Simulation summary

MoCrB<sub>8</sub> (P-1, triclinic) by PBEsol -> density of states N(E) averaged over approximately E<sub>F</sub> ± 0.4 eV 0.115 states/eV per atom
Hf<sub>2</sub>ZrSnO<sub>8</sub> (Pmmm, orthorhombic), lanthanum dopant on a hafnium site (site 1 of 2), 1 of 4 replaced by mBJ (remark: doubtful) -> computed maximum bandgap in the neighbourhood of the Fermi energy 3.588 eV
CsCNO (Pnma, orthorhombic), (100) surface plane, 11.7 Å thick film by HSE06@PBE -> computed smallest direct gap 5.665 eV
A-type Lu<sub>2</sub>O<sub>3</sub> (P-3m1, trigonal), (10-11) surface plane, 10.9 Å thick film by revPBE+D3 (remark: doubtful: it includes the strain energy of another functional's geometry) -> surface energy 2.44 J/m^2
ordered Hf<sub>0.25</sub>Zr<sub>0.75</sub>O<sub>2</sub> (I-42m, tetragonal), neutral oxygen vacancy (next to 1 Hf and 1 Zr), 24-site supercell, all Δμ = 0 relative to the elemental phases by SevenNet-0+D3(BJ) (machine-learned potential) -> formation energy E<sub>f</sub> 6.26 eV
AuCuFe<sub>2</sub>Bi<sub>2</sub>, (001) thin film, ~8 Å thick by PBE -> electron work function 3.82 eV
zinc-blende BP (F-43m), neutral P vacancy, 32-atom cell by HSEsol (remark: doubtful) -> computed maximum bandgap in the neighbourhood of the Fermi energy 1.125 eV, total spin magnetic moment of the cell 1 Bohr magnetons; vs experimental value: undoped BP (F-43m): band gap 2.0 eV (298 K)
C11b Cr<sub>2</sub>Al (I4/mmm, tetragonal), (110) surface plane, 6.2 Å thick film by LDA (remark: doubtful) -> electron work function 5.08 eV
wurtzite GaP by rSCAN (remark: doubtful: it includes the strain energy of another functional's geometry) -> formation energy per atom -0.50 eV/atom; vs experimental value: GaP (F-43m): formation enthalpy -100 kJ/mol (298 K, thermochemical tables)
Hf<sub>3</sub>ZrSe<sub>6</sub>Te<sub>2</sub> (Pm, monoclinic), neutral selenium vacancy (site 2 of 6), 24-atom supercell by PBE (remark: doubtful: the moment doesn't fit the electron count, so bands are partly filled on this k-mesh) -> total spin magnetic moment of the cell 1.117 Bohr magnetons, maximum atom-resolved spin moment 0.383 Bohr magnetons
ordered MoS<sub>0.5</sub>Se<sub>1.5</sub> (P3m1, trigonal), neutral sulfur-on-selenium antisite (site 1 of 3), 24-site supercell, all Δμ = 0 relative to the elemental phases by PET-MAD-S 1.6+D3(BJ) (machine-learned potential) -> formation energy E<sub>f</sub> -0.48 eV
LaSb<sub>2</sub>As<sub>3</sub> (P-6m2, hexagonal), neutral arsenic vacancy (next to 3 La and 3 Sb), 24-atom supercell by PBE -> average outward movement of the atoms coordinating the defect site -0.053 Å, displacement d<sub>max</sub> of the most displaced host atom 0.415 Å